Within GGA-PBEsol, a trigonal SrAu2AgZn2(10-10) slab (P-3m1) (11.6 Å thick film) is found to have an E_surf of 1.13 J/m².
Within r2SCAN+rVV10, a neutral native palladium interstitial in tetragonal Y2PdAu3Ga4 (P-4m2) (periodic cell with 30 atoms) is found to have a DOS near EF (about ±0.4 eV) of 0.415 states/eV per atom.
Within HSE, cubic Ba3Ru4Ga4 (I-43m) (remark: doubtful: it includes the strain energy of another functional's geometry) is found to have a formation enthalpy of -0.27 eV per atom.
Within r2SCAN+rVV10, Ni substituting for Au in Au2Zn3 (P-3m1) (1 in 18) is found to have a substitution energy E_sub of 0.34 eV.
Within HSE, neutral nickel on the germanium site in rhombohedral Mn2Ni3Ge (R-3m) (periodic cell with 24 atoms) is found to have a DOS near EF (about ±0.4 eV) of 0.371 states/eV per atom, a spin polarization ratio near the Fermi energy of -31.07 %, a total spin moment ms of the cell of 40.97 Bohr magnetons and a largest local spin magnetic moment μ_spin of 4.296 Bohr magnetons.
Within GGA-PBEsol, CsRb2Mg12As9 (Cmmm) is found to have a hole eff. mass (directional harmonic avg.) of 0.794 m₀ and a mixing energy relative to CsMg4As3 and RbMg4As3 in the P4/mmm structure of 0.558 meV atom⁻¹.
Within r²SCAN, a rhombohedral IrCo2Al4(0001) slab (R-3m) (19.4 Å thick film) is found to have an E_surf of 1.92 J/m².
Cd substituting for In (6-fold site) in Ba2In2O5 (Pmm2) (25% Cd) was studied in WC (remark: doubtful), where its total spin moment ms of the cell equals 0.333 Bohr magnetons and its largest local spin magnetic moment μ_spin equals 0.064 Bohr magnetons.
Within PET-OMAD-S (machine-learned potential), neutral bismuth on the silver site (site 5 of 7) in orthorhombic AuAg14Bi (Amm2) (32 atoms per supercell, pure elements as reference) is found to have an E_form of 0.38 eV.
Within GGA-PBEsol, a neutral lanthanum vacancy (15-fold site) in monoclinic Mg3La4Co2 (P2/m) (periodic cell with 36 atoms) is found to have a DOS near EF (about ±0.4 eV) of 0.910 states/eV per atom.
Within DD-RSH-CAM, Ti substituting for Li (site 2 of 2) in hexagonal LiO (P63/mmc) (1 in 16) (remark: doubtful) is found to have a calculated largest eigenvalue gap in the neighborhood of the Fermi level of 3.795 eV. Experimentally, undoped LiO (P63/mmc) has an optical gap of 3.0 eV (powder, 295 K, UV/Vis diffuse reflectance).
Within HISS, the (110) surface of HfMoO4 (I41/amd) (7.0 Å film) (remark: doubtful: it includes the strain energy of another functional's geometry) is found to have an E_surf of 1.63 J/m².
Within LDA, a neutral copper interstitial defect in rhombohedral In8P3As4Sb (R3m) (48 atoms per supercell, pure elements as reference) (remark: doubtful: it includes the strain energy of another functional's geometry) is found to have an E_form of 1.41 eV.
NaFeP (P4/nmm) was studied in PET-OMat-S (machine-learned potential), where its volume equals 16.1 Å^3/atom.
monoclinic HgCd3Te4 (Cm) was studied in r²SCAN, where its hole eff. mass (directional harmonic avg.) equals 0.128 m₀.
Within r²SCAN, molybdenum on the tantalum site (site 3 of 3) in rhombohedral Ta6TiC7 (R-3m) (dopant: Mo, 5.56%) is found to have a DOS near EF (about ±0.4 eV) of 0.305 states/eV per atom.
hexagonal CaNbB4 (P6/mmm) was studied in r²SCAN, where its volume equals 10.4 Å^3/atom.
Bismuth on the silicon site in tetragonal Mg2SiTe4 (I-42m) (substitution level 1/8) was studied in r2SCAN+D3(BJ)-ATM, where its total spin moment ms of the cell equals 1 Bohr magnetons and its largest local spin magnetic moment μ_spin equals 0.139 Bohr magnetons.
ZrPtPd2 (Cmcm) was studied in GGA-PBEsol, where its formation enthalpy equals -0.93 eV per atom.
Within vdW-DF3-opt2, cubic BaBi3 (Pm-3m) (remark: doubtful: it includes the strain energy of another functional's geometry) is found to have a formation enthalpy of -0.52 eV per atom.
Within GGA-PBEsol, tetragonal ZrNi5As (P4/mmm) is found to have a DOS near EF (about ±0.4 eV) of 0.431 states/eV per atom.
Within r2SCAN+rVV10, monoclinic SnPtSSe3 (Cm) is found to have a calculated minimum direct band gap of 1.232 eV.
Cobalt on the phosphorus site in orthorhombic Mg2PN3 (Cmc2_1) (substitution level 1/6) was studied in r²SCAN, where its unit cell dimension a equals 9.751 angstrom, its unit-cell parameter b equals 5.671 angstrom, its length of lattice vector c equals 4.736 angstrom, its avg. dopant–NN distance (4 neighbors) equals 1.756 angstrom and its volumetric strain based on volume per atom equals 1.210 %.
Within vdW-DF3-opt1, a neutral native antimony interstitial in cubic Sn3Sb4 (P-43m) (supercell size: 28 atoms, chemical potential limit: Sb-rich) (remark: doubtful: it includes the strain energy of another functional's geometry) is found to have an E_form of 1.04 eV.
Within HISS, tetragonal Y2CuZn4Ga3 (P-4m2) is found to have a calculated E_gap of 0.00 eV.
a cubic LaAgZn2(110) slab (Fm-3m) (12.1 Å thick film) was studied in HISS, where its DOS near EF (about ±0.2 eV) equals 0.406 states/eV per atom.
Within LDA, hexagonal Ta3AlB8 (P6/mmm) (remark: doubtful: the average over energy may be far from the value at the Fermi level itself, and can even change the other way) is found to have a DOS near EF (about ±0.4 eV) of 0.238 states/eV per atom.
Within r²SCAN, a tetragonal FrK2NbO4(100) slab (I-42m) (6.5 Å thick film) is found to have a calculated E_gap of 3.65 eV.
an orthorhombic La2CoPtGe4(010) slab (Amm2) (4.3 Å thick film) was studied in HSE, where its workfunction equals 3.33 eV.
Within MACE-MPA-0 (machine-learned potential), iridium on the iron site (next to 8 Fe) in cubic triiron aluminide (Fm-3m) (substitution level 1/24) is found to have a substitution energy E_sub of 0.28 eV.
Within AM05, hafnium on the zirconium site in hexagonal Zr2SbP (P6_3/mmc) (substitution level 1/16) is found to have a DOS near EF (about ±0.4 eV) of 0.310 states/eV per atom.
Within r2SCAN+D3(BJ), Y substituting for Hf (site 1 of 2) in BaSr2Hf3O9 (P4/mmm) (1 in 6) is found to have a total spin moment ms of the cell of 0.950 Bohr magnetons and a largest local spin magnetic moment μ_spin of 0.104 Bohr magnetons.